[r2SCAN meta-GGA] orthorhombic Al5O3N3 in Pmm2: electron mass (along c) = 0.43 m_e, electron mass (along a) = 0.46 m_e, electron mass (along b) = 0.87 m_e
[r²SCAN+rVV10 shifted to the HSE06 gap] monoclinic Li2BaGeTeSe3 in Cm: refractive index at 589 nm (at 11° from a) = 2.54, refractive index at 589 nm (along b) = 2.55, refractive index at 589 nm (at 50° from c) = 2.64
[r2SCAN meta-GGA] Sr2NdCu2NbO8 in I4/mcm (remark: 4f levels left out): calculated band gap = 0.54 eV
[r²SCAN+U+rVV10] monoclinic nickel iron bromide NiFe2Br8 in C2/m: electrons per atom (filled shells, Ni 3d) = 8.3, band centre from the valence band top (filled shells, Ni 3d) = -3.44 eV, electrons per atom (filled shells, Fe 3d) = 5.9, band centre from the valence band top (filled shells, Fe 3d) = -5.43 eV, electrons per atom (filled shells, Br 4p) = 5.4, band centre from the valence band top (filled shells, Br 4p) = -1.60 eV
[r2SCAN meta-GGA] trigonal lanthanum magnesium platinum germanide LaMgPt2Ge2 in P-3m1: quadrupole coupling size (Mg) = 3.52 MHz, highest NQR line (Mg) = 1.06 MHz, field gradient Vzz (Ge) = 8.12 ×10²¹ V/m², field gradient's asymmetry (Ge) = 0.00, quadrupole coupling size (Ge) = 38.5 MHz, highest NQR line (Ge) = 6.41 MHz
[r2SCAN meta-GGA] tetragonal praseodymium cobalt arsenide PrCo2As2 in I4/mmm: field gradient Vzz (Co) = -3.00 ×10²¹ V/m², field gradient's asymmetry (Co) = 0.00, quadrupole coupling size (Co) = 30.5 MHz, highest NQR line (Co) = 6.53 MHz, field gradient Vzz (As) = 12.9 ×10²¹ V/m², field gradient's asymmetry (As) = 0.00
[r²SCAN shifted to the HSE06 gap with spin–orbit coupling] monoclinic Al(NH3)2I3 in C2/m: refractive index at 589 nm (at 3° from c) = 1.86, refractive index at 589 nm (nearly perpendicular to the bc plane) = 2.07, refractive index at 589 nm (along b) = 2.08
[r2SCAN meta-GGA] tetragonal intermetallic Mn2CoNi in P4/mmm: states at the Fermi level per eV per atom of its element (Mn 3d) = 0.38, states at the Fermi level per eV per atom of its element (Co 3d) = 0.77, states at the Fermi level per eV per atom of its element (Ni 3d) = 0.14
[r2SCAN meta-GGA] orthorhombic intermetallic Y2FeCo2 in Immm: mean Bader basin volume (Y) = 16.1 Å³, mean Bader basin volume (Fe) = 19.0 Å³, mean Bader basin volume (Co) = 19.6 Å³
[r2SCAN meta-GGA] tetragonal strontium nickel germanide SrNi4Ge6 in I-42m: states at the Fermi level = 0.47 per eV per atom
[r²SCAN+U] orthorhombic magnesium manganese vanadium oxide Mg14MnVO16 in Pmmm: nearest neighbours (Mg–O) = 2.05 Å, nearest neighbours (V–O) = 2.10 Å, nearest neighbours (Mn–O) = 2.12 Å
[r²SCAN+rVV10] monoclinic rubidium thallium bromide RbTl2Br4 in P2/m: electrons per atom (filled shells, Rb 4p) = 6.0, band centre from the valence band top (filled shells, Rb 4p) = -10.21 eV, electrons per atom (filled shells, Tl 6s) = 1.8, band centre from the valence band top (filled shells, Tl 6s) = -4.23 eV, electrons per atom (filled shells, Tl 6p) = 0.9, electrons per atom (filled shells, Br 4p) = 5.4
[r²SCAN+rVV10] triclinic BaAg2SiTeS3 in P1: bulk over shear modulus = 2.37, longitudinal sound speed = 3.42 km/s, transverse sound speed = 1.78 km/s, mean sound speed = 1.99 km/s, Debye temperature = 203 K, minimum lattice thermal conductivity = 0.46 W/(m K)
[r2SCAN meta-GGA] delta-Gd6UO12: electrons per atom (filled shells, Gd 5d) = 1.2, band centre from the valence band top (filled shells, Gd 5d) = -2.28 eV, electrons per atom (filled shells, Gd 4f) = 7.1, band centre from the valence band top (filled shells, Gd 4f) = -2.08 eV, electrons per atom (filled shells, U 6d) = 1.7, band centre from the valence band top (filled shells, U 6d) = -3.53 eV
[r2SCAN meta-GGA] trigonal cobalt palladium indium selenide CoPd3In2Se6 in P-3m1: colour CIELAB (L*) = 76, colour CIELAB (a*) = 3, colour CIELAB (b*) = 2, colour CIELAB (C*) = 3
[r²SCAN+U] orthorhombic strontium cobalt oxide SrCo2O4 in Pmmn: elastic constant (C11) = 304 GPa, elastic constant (C12) = 69.3 GPa, elastic constant (C13) = 103 GPa, elastic constant (C22) = 295 GPa, elastic constant (C23) = 76.2 GPa, elastic constant (C33) = 312 GPa
[r²SCAN shifted to the HSE06 gap] cubic Pd2Cm2O7 in Fd-3m: direct absorption at 589 nm = 13 per μm, efficiency of an ideal solar cell 0.5 μm thick by direct absorption = 29.3 %
[r2SCAN meta-GGA] tetragonal tantalum vanadium boride Ta2VB2 in P4/mbm: mean Bader basin volume (Ta) = 13.2 Å³, mean Bader basin volume (V) = 10.3 Å³, mean Bader basin volume (B) = 10.7 Å³
[r²SCAN+rVV10] monoclinic sodium thallium plutonium chloride Na2TlPuCl8 in P2/m: sizes of spin moments (with spin-orbit coupling, Pu) = 4.47 μB
[r2SCAN meta-GGA] CsCl-type PdZn: absorption of a small sphere in water (400 to 700 nm) = 29 μm²/μm³, absorption of a small sphere in water (700 to 1350 nm) = 3.9 μm²/μm³
[r²SCAN+rVV10] tetragonal NH4InCl4 in I41/a: quadrupole coupling size (H) = 0.211 MHz, highest NQR line (H) = 0.159 MHz, field gradient Vzz (In) = 3.68 ×10²¹ V/m², field gradient's asymmetry (In) = 0.00, quadrupole coupling size (In) = 68.7 MHz, highest NQR line (In) = 11.4 MHz
[r²SCAN+rVV10] triclinic Sn(SCN)2 in P-1: calculated least direct gap = 2.70 eV, calculated band gap with spin-orbit coupling = 2.59 eV [observed: optical gap 3.37 eV (powder, diffuse reflectance)]
[r²SCAN+rVV10 shifted to the HSE06 gap] (CS2)(S12) in R-3m: refractive index at 589 nm (across c) = 2.32, refractive index at 589 nm (along c) = 2.45
[r2SCAN meta-GGA] Ni2PdTe2 in C2/c: energy of formation = -0.12 eV per atom
[r2SCAN meta-GGA] tetragonal intermetallic Mg5Ag4 in I4/mmm: states at the Fermi level = 0.27 per eV per atom
[HSE06 hybrid DFT] triclinic C12H13N3O in P-1: calculated least direct gap = 3.97 eV, calculated band gap with spin-orbit coupling = 3.94 eV
[r2SCAN meta-GGA] cubic strontium titanium tin oxide Sr2TiSnO6 in Fm-3m: volume = 12.7 Å³ per atom
[r2SCAN meta-GGA] cubic intermetallic CaCo4Sn12 in Im-3: energy of formation = 0.04 eV per atom
[r²SCAN+rVV10] triclinic C12H14Cl4N2O2U in P-1: hole mass (at 25° from [1−10]) = 2.8 m_e, hole mass (at 17° from b) = 9.2 m_e, hole mass (at 5° from the normal to the ab plane) = 13 m_e
[r²SCAN+U] tetragonal magnesium cobalt niobium oxide Mg30CoNbO32 in P4/mmm: energy above hull = 69 meV/atom, density = 3.83 g/cm³
[r2SCAN meta-GGA] NiCu3 in Pmmn: mean Bader charge (Ni) = -0.06 e, mean Bader charge (Cu) = 0.02 e
[r²SCAN+rVV10] monoclinic calcium scandium zirconium antimonide Ca2ScZrSb4 in P2/m: states at the Fermi level = 0.27 per eV per atom